According to r2SCAN+rVV10, the (100) facet of ordered HgTe0.25Se0.75 (space group Pmn21) has a surface energy of 0.24 J/m2.
According to r²SCAN, InZr2S4 (space group P2/m) has a compression modulus of 36 GPa.
At the r2SCANh level, Ag16Ga7Al8VS32 (space group I-4) shows an average volume per atom of 21.4 Å³ per atom.
According to r²SCAN, RbBSe3 (space group P21/c) has a shear modulus G of 10 GPa and an E of 24 GPa.
According to r²SCAN, Ca7MgPt24O48 (space group Cmmm) has a static dielectric constant ε0 of 15.0.
At the r²SCAN level, Gd3BiO4Br4 (space group Amm2) shows a shear modulus G of 23 GPa and an E of 54 GPa.
At the r²SCAN level, Rb2Au3 (space group Immm) shows a compression modulus of 37 GPa.
As measured, LiMnO2 (Pmmn) has a volume of 9.23 Å³/atom (diffraction). At the r2SCAN+U level, m-lithium manganese dioxide shows an average volume per atom of 9.2 Å³ per atom.
According to r²SCAN, the (100) surface of spinel ZnIn2O4 (space group Fd-3m) has a VBM depth below vacuum of 6.00 eV.
According to r²SCAN, the V_Ag (q = 0) defect in AgRhS2 (space group P21/m) (Ag-rich growth conditions) has an E_f of 1.05 eV.
According to r²SCAN, Ba2SrTi2O7 (space group I4/mmm) has an average volume per atom of 13.9 Å³ per atom.
At the r2SCAN+rVV10 level, Tl5Cu14Se10 (space group C2/m) shows a computed energy band gap of 0.00 eV.
At the r²SCAN level, the (0001) surface of SmPt2Cu3 (space group P6/mmm) shows a surface energy of 1.66 J/m2.
At the r²SCAN level, the B_i defect in MgSi23 (space group Pm-3n) (remark: with one Si atom pushed out of its site, with the framework broken) shows an E_bind (single B interstitial) of -2.01 eV.
According to an estimate of Ce³⁺'s light (PBEsol ΔSCF and a learned potential's force constants, scaled to measurement), calcium ferrite-type CaAl2O4 (space group Pnma) has an est. Ce(III) 5d-to-4f transition energy in emission of 2.28 eV.
According to r²SCAN, Ti4CO (space group P-3m1) has an average volume per atom of 12.6 Å³ per atom.